Formula  Symmetry  Case  Functional  Remark  Result  measured
tetragonal Pt3Cu5  P4mm  -  EAM (force field)  -  minimum optical phonon frequency ω_min at the Γ point (imaginary modes negative) 92.34 cm^-1  -
FrAuCu2S2  C2/m  -  r2SCAN  -  V/N 29 Å³ per atom  -
MgCd3O4  Pmmm  -  HSE06  -  cell length a 3.242 Å; unit-cell parameter b 4.627 Å; lattice constant c 6.572 Å; density 7.167 g cm⁻³; mean NN distance 2.256 Å; min. Cd–1NN distance 2.281 Å  -
rhombohedral RuPtGe2Si2  R-3m  -  HSE06  -  electronic density of states near the Fermi level (within about 0.2 eV) 0.342 states/eV per atom  -
VRu3  Pm-3m  -  r2SCAN  -  V/N 13 Å³ per atom  -
orthorhombic VMoRh10  Imm2  -  r2SCAN  doubtful: it includes the strain energy of another functional's geometry  heat of formation -0.2 eV per atom  -
monoclinic CoNiCu4Al4  Cm  -  r2SCAN  -  cell length a 11.58 Å; unit-cell parameter b 4.009 Å; lattice constant c 6.668 Å; density 6.153 g cm⁻³; mean NN distance 2.401 Å; cell angle beta (conventional cell) 123.3 degrees  -
rhombohedral CuAuSn6  R-3  -  SevenNet-0 (machine-learned potential)  -  C44 11.87 GPa; Poisson's ratio (Voigt–Reuss–Hill average) 0.414; polycrystalline P-wave velocity 2.953 km s⁻¹; transverse sound velocity v_t of the polycrystalline aggregate 1.130 km s⁻¹; Debye temperature derived from elastic moduli 130.4 K  -
CaCd5As4  P-3m1  -  PBEsol  -  V/N 23 Å³ per atom  -
orthorhombic carbon dioxide  Pbcn  at 6 GPa  HSE06+D3  doubtful  hole effective mass m_h* harmonically averaged over directions 2.079 m₀  -
monoclinic Cu2HgSiSeTe3  Cm  ordered, space group Cm, 50% unlike pairs  r2SCAN  -  electronic density of states near the Fermi level (within about 0.4 eV) 0.275 states/eV per atom; relative energy vs. the Cm ordering with 67% heteroatomic pairs 79.45 meV atom⁻¹  -
monoclinic Co3Ni8  C2/m  -  EAM (force field)  -  modulus of rigidity (Hill average) 79.23 GPa; VRH-averaged elastic modulus E 207.2 GPa; Poisson's ratio (Voigt–Reuss–Hill average) 0.308; polycrystalline P-wave velocity 5.664 km s⁻¹; transverse sound velocity v_t of the polycrystalline aggregate 2.984 km s⁻¹; Debye temperature derived from elastic moduli 447.1 K  -
trigonal ZrSn2SSe5  P3m1  -  GW (G0W0 from PBE)  -  computed lowest direct band-gap energy E_dir 1.571 eV  -
CoRh  Pnma  -  r2SCAN+rVV10  -  magnetic moment per atom 1.5 μB/atom  -
trigonal tellurium  P3_121  -  PBEsol+D3  doubtful: it relaxed to a cell whose proportions differ from the given one's by over 8%  V/N 31 Å³ per atom  volume 33.94 Å³/atom (diffraction)
cubic TbPtP  F-43m  -  PBEsol  -  minimum optical phonon frequency ω_min at the Γ point (imaginary modes negative) 133.6 cm^-1  -
monoclinic MgGa2Se2S2  C2  in the MgAl2Se2S2 lattice  r2SCAN  -  bulk modulus B_0 46 GPa  -
InRu2P  Cmcm  -  PBEsol  -  V/N 15 Å³ per atom  -
cubic Cu7Pb  Fm-3m  -  WC  -  electronic density of states near the Fermi level (within about 0.2 eV) 0.303 states/eV per atom  -
Sc5Ag4Al  P4/mmm  -  PBEsol  -  modulus of rigidity (Hill average) 36.98 GPa; VRH-averaged elastic modulus E 97.55 GPa; C11 117.0 GPa; C12 75.51 GPa; C13 76.75 GPa; C33 115.6 GPa  -
rhombohedral LiCa2AgCl6  R3  biaxially strained by +2% in the (0001) plane  PBEsol  -  effective mass of electrons 0.48 m₀  -
SrGa2  P6/mmm  +4.5% uniaxial strain along [1-100], other dimensions held  PBEsol+D3(BJ)  -  minimum optical phonon frequency ω_min at the Γ point (imaginary modes negative) 70.63 cm^-1  -
rhombohedral NaTbSe2  R-3m  biaxially strained by +1.5% in the (11-20) plane  MACE-MPA-0 (machine-learned potential)  -  strain energy 2.705 meV atom⁻¹; mean biaxial stress (tension positive) 1.067 GPa  -
Ti2ReSSe5  Cm  on the lattice of Mo2ReSSe5  rev-vdW-DF2  -  computed E_gap 0.0 eV  -